First-principles data

We ran DFT (PBEsol) on ordered GeS0.2Se0.2Te0.6 in Cm, no. 8 (+2% (001) biaxial strain) and found that its theoretical minimum direct band gap is 0.464 eV. In experiments on unstrained HfS2 (1T layered, P-3m1), the band gap is 2.0 eV. We ran HSE06+D3 on hafnium disulphide in R-3m, no. 166 (+0.5% [0001] uniaxial strain) and found that its theoretical electronic band gap is 1.9 eV. When NiPtAl2 in P4/mmm, no. 123 (+1.6% uniaxial deformation along [001], cell otherwise fixed) is calculated with DFT (r2SCAN) (remark: without LO-TO splitting), the top zone-centre optical mode is 334 cm⁻¹. When ordered InP0.75Sb0.25 in I-42m, no. 121 is calculated with N12, the speed of sound (shear waves, polycrystal) is 2.467 km s⁻¹ and the Debye temperature from elastic constants is 272.4 K. We ran AM05 on Hg5Zn2Se7 in I-4m2 (remark: doubtful: it includes the strain energy of another functional's geometry) and found that its E_form is -0.3 eV/atom. When Sr4PBiO in I4mm is calculated with DFT (PBEsol), the C33 is 78.03 GPa, the C44 is 25.30 GPa, the ν_H is 0.235, the longitudinal sound velocity v_l (polycrystalline) is 4.039 km s⁻¹, the speed of sound (shear waves, polycrystal) is 2.377 km s⁻¹ and the Debye temperature from elastic constants is 256.6 K. When ordered Mg0.25Zn0.75Se in P-43m, no. 215 is calculated with MACE-MPA-0+D3(BJ) (machine-learned potential) (remark: without LO-TO splitting), the top zone-centre optical mode is 290 cm⁻¹. We ran OFR2 on HgCdSe2 in Pmc21 and found that its E_form is -0.4 eV/atom. We ran DFT (r2SCAN) on MgHg5ZnTe7 in R3m, no. 160 and found that its lowest zone-center optical phonon frequency (negative if imaginary) is 13.55 cm⁻¹. When ZrNbSiC in P-6m2, no. 187 is calculated with r²SCAN+SOC, the E_form is -0.7 eV/atom. When PdHgF6 in R-3, no. 148 (lattice fixed to that of NiHgF6) is calculated with LDA+U, the theoretical electronic band gap is 1.7 eV. We ran DFT (r2SCAN) on ZrAuIn in P-6m2 (remark: doubtful: the cell's symmetry or starting geometry may have kept it from a lower structure) and found that its average DOS within approximately ±0.4 eV of the Fermi level is 0.566 states/eV per atom and its highest phonon frequency at q = 0 for the cell used in the calculation is 198.9 cm⁻¹.